GGA-PBEsol predicts that tetragonal HfZr2GeO8 (space group I-4) ((001) biaxial strain, ε = -1%) has a volume of 10.7 Å³/atom.
PBE+U predicts that tetragonal Zn2VAs2O9 (space group I4cm) has a volume of 14.8 Å³/atom.
CHGNet 0.3.0+D3(BJ) (machine-learned potential) predicts that tetragonal Ca2ScNbO6 (space group I4/m) has a volume of 12.5 Å³/atom.
GGA-PBEsol predicts that tetragonal CoAl4 (space group I4/mmm) has a volume of 14.3 Å³/atom.
SevenNet-0 (machine-learned potential) predicts that WMo3C4 (space group Pmm2) (+0.8% biaxial strain in the (001) plane) has a volume of 10.6 Å³/atom.
GGA-PBE predicts that hexagonal HfNbN2 (space group P-6m2) has a volume of 11.5 Å³/atom.
rev-vdW-DF2 gives orthorhombic Cr4OS3Cl4 (space group Pmm2) a volume of 19.0 Å³/atom.
GGA-PBEsol gives monoclinic TiHfCN (space group Cm) (+0.75% uniaxial strain parallel to [010]) a volume of 10.8 Å³/atom.
When NiB (Cmcm) is measured, the volume is 8.02 Å³/atom (diffraction). GGA-PBE predicts that hexagonal nickel monoboride (NiB) (space group P6_3/mmc) has a volume of 8.6 Å³/atom.
Measurements on ZrFe6Ge6 (P6/mmm) find a volume of 13.59 Å³/atom (diffraction). MACE-MPA-0 (machine-learned potential) predicts that hexagonal ZrFe6Ge6 (space group P6/mmm) has a volume of 13.8 Å³/atom.
SevenNet-l3i5 (machine-learned potential) gives rhombohedral PbSi4C5 (space group R3m) a volume of 11.9 Å³/atom.
SevenNet-0 (machine-learned potential) predicts that NaLaZr2O6 (space group P4/mmm) has a volume of 14.4 Å³/atom.